With HSE06@PBE, we obtain for Ag3AsS3 (C2/c, No. 15) (-2% uniaxial strain along [001]) a calculated smallest direct gap of 2.783 eV. Experimentally, unstrained Ag3AsS3 (R3c) has a smallest direct gap of 2.17 eV (optical absorption).
Calculations on ordered Cd0.5Zn0.5SnO2 (P4mm, No. 99) (on the lattice of MgSn2ZnO4) with PBE+D3(BJ) yield a calculated smallest direct gap of 1.147 eV.
With rev-vdW-DF2, we obtain for GaB5N3P3 (P-6m2, No. 187) (at 1.5 GPa) a calculated smallest direct gap of 0.596 eV.
With PBE0@PBE, we obtain for rutile ZnF2 (P42/mnm) a calculated smallest direct gap of 6.901 eV. As measured, it has a band gap of 7.0 eV.
Calculations on Al2S3 (P61, No. 169) (at 2 GPa) with PBE0@PBE yield a calculated smallest direct gap of 5.026 eV. Experiment gives Al2S3 (α, P61) at ambient pressure a band gap of 4.1 eV (300 K).
Calculations on PbB2SiO6 (R-3, No. 148) with PBEsol yield a calculated smallest direct gap of 4.695 eV.
With RPBE, we obtain for SiGeO4 (Cmmm) a calculated smallest direct gap of 2.519 eV.
With GW (G0W0@PBE), we obtain for ordered Sn0.5Ge0.5S (R3m, No. 160) a calculated smallest direct gap of 0.395 eV.
With r²SCAN, we obtain for LiTaO3 (P4/mbm) a calculated smallest direct gap of 2.828 eV. In the lab, LiTaO3 (R3c) shows a smallest direct gap of 4.9 eV (298 K).
With LDA, we obtain for C (Fd-3m) a calculated smallest direct gap of 5.654 eV. Measurements on C (Fd-3m) find a smallest direct gap of 7.3 eV (diamond, Γ25'v to Γ15c).
Calculations on MoSSe (P-6m2) (+3% uniaxial strain along [11-20]) with HSE06@PBE yield a calculated smallest direct gap of 1.267 eV.
With HSE06@PBE, we obtain for HfSn3S8 (P2/m, No. 10) a calculated smallest direct gap of 1.652 eV.
Calculations on Ba2SnTiO6 (Amm2, No. 38) with PBEsol0 yield a calculated smallest direct gap of 4.456 eV.
Calculations on SnGe2Se3 (P3m1) with PBEsol yield a calculated smallest direct gap of 0.259 eV.
Calculations on GaAl5Sb6 (Pmm2, No. 25) with PBE0 yield a calculated smallest direct gap of 2.397 eV.
With PBE0@PBE, we obtain for ordered Hf0.75Zr0.25O2 (Cmmm, No. 65) a calculated smallest direct gap of 6.179 eV.
With GW (G0W0@PBE), we obtain for PtS2 (P63mc) (on the lattice of SnS2) a calculated smallest direct gap of 1.918 eV.
With r2SCAN+rVV10, we obtain for LiAuO (C2/c, No. 15) (at 2.5 GPa) a calculated smallest direct gap of 0.910 eV.
Calculations on CdHgPCl (Pmm2) (-1.2% biaxial strain in the (010) plane) with PBE+D3(BJ) yield a calculated smallest direct gap of 1.166 eV.
With GLLB-SC, we obtain for w-BN (P63mc) (-1.6% uniaxial strain along [11-20]) a calculated smallest direct gap of 10.81 eV. In experiments on BN (hexagonal (layered), P63/mmc), the smallest direct gap is 6.42 eV (film, 300 K, photocurrent excitation spectroscopy).
With HSE06, we obtain for a 2D form of As (+1% uniaxial strain in its plane, at right angles to a shortest lattice vector) a calculated smallest direct gap of 0.809 eV.
With LDA, we obtain for ordered Mo0.5W0.5O3 (P4/mmm, No. 123) (remark: doubtful: the gap is so narrow that the bands may be crossed or inverted) a calculated smallest direct gap of 0.050 eV.
With TPSS, we obtain for cubic double perovskite MgSr2TeO6 (Fm-3m) a calculated smallest direct gap of 2.548 eV.
With PBE0@PBE, we obtain for ordered Mg0.5Zn0.5O (Pmn21, No. 31) (on the lattice of CdZnO2) a calculated smallest direct gap of 3.663 eV. Experimentally, Mg0.5Zn0.5O (alloy, P63mc) has a band gap of 4.5 eV (film).
Calculations on ordered Hf0.5Zr0.25Ti0.25O2 (C222, No. 21) with GW (G0W0@PBEsol) yield a calculated smallest direct gap of 4.914 eV.
With GFN1-xTB (tight binding), we obtain for rutile (TiO2) a calculated smallest direct gap of 1.492 eV. Experiment gives TiO2 (P42/mnm) a smallest direct gap of 3.2 eV (rutile).
Calculations on a sheet of In6TeSSe4 (+1.6% uniaxial strain in its plane, at right angles to a shortest lattice vector) with PBE yield a calculated smallest direct gap of 1.364 eV.
Calculations on GaSc3O6 (R3) (+1% biaxial strain in the (0001) plane, other dimensions held) with GW (G0W0@PBE) yield a calculated smallest direct gap of 6.320 eV.
Calculations on Sn3SeTe2 (P-3m1, No. 164) (at 4 GPa) with PBE0 (remark: doubtful: the step to a band edge, which was taken from another method's bands, may not hold here) yield a calculated smallest direct gap of 0.413 eV.
With GW (G0W0@PBE), we obtain for ordered BaZr0.5Ti0.5O3 (P4/mmm, No. 123) a calculated smallest direct gap of 3.328 eV.
With PBE, we obtain for PbCdS2 (R-3m, No. 166) (on the lattice of PbCdSe2) a calculated smallest direct gap of 1.026 eV.
With LDA, we obtain for MnBiS3 (C2/m, No. 12) a calculated smallest direct gap of 0.543 eV.